{"compound": "O5Ta2", "space_group": "C2/m", "system": "-0.5% biaxial strain in the (001) plane", "method": "HSE06@PBE", "theoretical smallest direct gap [eV]": 3.901, "observed": "unstrained O5Ta2 (Amm2): band gap 4.0 eV (powder, diffuse reflectance)"}
{"compound": "ordered Mg0.25Zn0.75O", "space_group": "P3m1", "system": "-1% uniaxial strain along [0001]", "method": "HSE06@PBE", "theoretical smallest direct gap [eV]": 2.904, "observed": "Mg0.25Zn0.75O (alloy, P63mc): band gap 3.83 eV (film, optical absorption)"}
{"compound": "ordered K0.5Na0.5ZnF3", "space_group": "Fm-3m", "method": "PW91", "theoretical smallest direct gap [eV]": 3.867}
{"compound": "S4SbScSn", "system": "isolated sheet", "method": "HSE06", "theoretical smallest direct gap [eV]": 1.273}
{"compound": "GaSe", "system": "isolated sheet", "method": "GGA-PBEsol", "theoretical smallest direct gap [eV]": 2.205}
{"compound": "ordered SnS1.75Se0.25", "space_group": "R3m", "method": "mBJ", "theoretical smallest direct gap [eV]": 1.747}
{"compound": "CdTeMoO6", "system": "sheet", "method": "GGA-PBEsol", "theoretical smallest direct gap [eV]": 3.273}
{"compound": "ordered Sn0.25Si0.75", "space_group": "P-4m2", "system": "on the lattice of GeSi3", "method": "SCAN", "theoretical smallest direct gap [eV]": 0.532}
{"compound": "BaO6SnZr2", "space_group": "P4/mmm", "method": "WC", "theoretical smallest direct gap [eV]": 3.083}
{"compound": "C6Si5Sn", "space_group": "P3m1", "method": "HSE06@PBE", "theoretical smallest direct gap [eV]": 3.427}
{"compound": "MgSc2S4", "space_group": "Fd-3m", "system": "on the lattice of MgIn2S4", "method": "HSE03", "theoretical smallest direct gap [eV]": 2.445, "observed": "unstrained MgSc2S4 (Fd-3m): band gap 3.0 eV (powder, 300 K, optical)"}
{"compound": "In8Te3Se3S2", "space_group": "P3m1", "system": "+3.6% shear strain between [11-20] and [0001]", "method": "HSE06@PBE", "theoretical smallest direct gap [eV]": 0.491}
{"compound": "ordered In0.5Al0.5N", "space_group": "P3m1", "system": "-3% uniaxial strain along [0001]", "method": "GW (G0W0 from PBE)", "theoretical smallest direct gap [eV]": 1.647, "observed": "In0.5Al0.5N (alloy, wurtzite, P63mc): optical gap 2.56 eV (film, sputtered on sapphire, degenerate n-type 10^20-10^21 cm-3, Burstein-Moss shifted)"}
{"compound": "ordered Cd0.5Zn0.5O", "space_group": "Cm", "system": "+1.5% biaxial strain in the (001) plane", "method": "GGA-PBE", "remark": "doubtful: the gap is so narrow that the bands may be crossed or inverted", "theoretical smallest direct gap [eV]": 0.100}
{"compound": "rock-salt LiCl", "space_group": "Fm-3m", "system": "-1% biaxial strain in the (001) plane", "method": "PBE+D3(BJ)", "theoretical smallest direct gap [eV]": 6.725, "observed": "unstrained LiCl (NaCl structure, Fm-3m): band gap 9.5 eV (approximate value)"}
{"compound": "GaS", "space_group": "R-3m", "method": "HSE06@PBE", "theoretical smallest direct gap [eV]": 2.350, "observed": "GaS (3-layer polytype, R-3m): band gap 2.55 eV (film, room-temperature photoluminescence)"}